Computed values

tetragonal SiS2 (space group I-42d) | PBEsol+D3(BJ) | formation enthalpy -0.77 eV per atom; vs experiment: SiS2 (Ibam): formation enthalpy -250 kJ/mol (298 K, thermochemical tables)